* tetragonal YAgSb2 (P4/nmm, #129): PBE+SOC electronic DOS in a window of about ±0.2 eV centered on the Fermi energy 0.274 states/eV per atom
* calcite-type ZnCO3: PBEsol ρ 4.455 g cm⁻³, average nearest-neighbour interatomic distance 1.456 Å, lattice parameter along the a axis 4.665 Å, cell parameter along the c axis 14.88 Å, Zn–neighbour distance averaged over the 6 closest atoms 2.105 Å [experiment: density 4.4 g/cm³ (298 K), a = 4.653 Å (smithsonite)]
* β-cristobalite SiO2 (I-42d, #122), +3% biaxial strain in the (001) plane: r²SCAN lattice parameter along the a axis 5.114 Å, cell parameter along the c axis 7.252 Å, ρ 2.104 g cm⁻³, average nearest-neighbour interatomic distance 1.612 Å, shortest Si–neighbor distance in the first coordination shell 1.612 Å, distance from silicon to the furthest atom in its first coordination sphere 1.612 Å [experiment: unstrained SiO2 (amorphous, fused quartz fiber): density 2.2 g/cm³; unstrained SiO2 (β-cristobalite, I-42d): a = 5.07, c = 7.17 Å]
* tetragonal NbRuRhAl (P4mm, #99): r²SCAN electronic DOS in a window of about ±0.2 eV centered on the Fermi energy 0.598 states/eV per atom, average vF 4.209 10⁵ m/s, orientationally averaged unscreened plasma frequency 4.855 eV, ab-plane unscreened plasma frequency 5.046 eV, bare c-axis plasma frequency ωp,c 4.447 eV, bulk resistivity × MFP, directional mean 10.90 10⁻¹⁶ Ω m²
* hexagonal BeTaSi (P6_3/mmc, #194): PET-OMAD-S (machine-learned potential) arithmetic mean of the Voigt and Reuss shear moduli 122.5 GPa, E_VRH 296.4 GPa, elastic tensor component C11 349.0 GPa, elastic tensor component C12 128.9 GPa, elastic tensor component C13 78.65 GPa, elastic tensor component C33 282.3 GPa
* beta-H2CdO2, -2.4% biaxial strain in the (0001) plane: PBE+D3(BJ) calculated min. direct gap 2.064 eV
* trigonal CdZnSSe (P3m1, #156): GLLB-SC conduction-band effective mass 0.14 m₀
* orthorhombic InGaBN3 (Imm2, #44): PET-OMat-S (machine-learned potential) arithmetic mean of the Voigt and Reuss shear moduli 71.40 GPa, E_VRH 190.3 GPa, νH 0.333, Vickers hardness (empirical model) 10.78 GPa, longitudinal wave velocity of the polycrystalline aggregate 6.826 km/s, transverse sound velocity vt of the polycrystalline aggregate 3.416 km/s
* cubic Ti3NbN4 (Pm-3m, #221): PBEsol lattice parameter along the a axis 4.256 Å, ρ 6.300 g cm⁻³, average nearest-neighbour interatomic distance 2.128 Å
* cubic Zr3Si (Pm-3m, #221): PBEsol electronic DOS in a window of about ±0.2 eV centered on the Fermi energy 1.028 states/eV per atom, average vF 3.566 10⁵ m/s, orientationally averaged unscreened plasma frequency 4.926 eV, bulk resistivity × MFP, directional mean 8.937 10⁻¹⁶ Ω m²
* W7Mo (Pm-3): PET-OMAD-S (machine-learned potential) formation energy from the elements 0.12 eV atom⁻¹
* rutile SnO2 (P42/mnm), -0.5% uniaxial strain along [001]: PET-MAD-S 1.6 (machine-learned potential) (remark: without LO-TO splitting) maximum zone-center phonon frequency (no LO-TO splitting) 760 1/cm [experiment: unstrained SnO2 (rutile, P42/mnm): highest zone-centre phonon 779.2 cm⁻¹ (powder, Raman)]
* Pt2Al3 (P-3m1), at 10 GPa: r²SCAN cell volume per atom 15.1 Å³ per atom
* CsHgBr3 (Pm-3m): PBE+D3(BJ) formation energy from the elements -1.21 eV atom⁻¹
* NaLiH2 (P4/mmm): PBEsol ρ 1.195 g cm⁻³, average nearest-neighbour interatomic distance 2.225 Å, Li–neighbour distance averaged over the 6 closest atoms 2.230 Å, Na–neighbour distance averaged over the 6 closest atoms 2.230 Å
* D022 TaAl3: PBEsol lattice parameter along the a axis 3.829 Å, cell parameter along the c axis 8.502 Å, ρ 6.978 g cm⁻³, average nearest-neighbour interatomic distance 2.707 Å [experiment: a = 3.851, c = 8.558 Å (D0_22), density 6.74 g/cm³ (tetragonal, theoretical density)]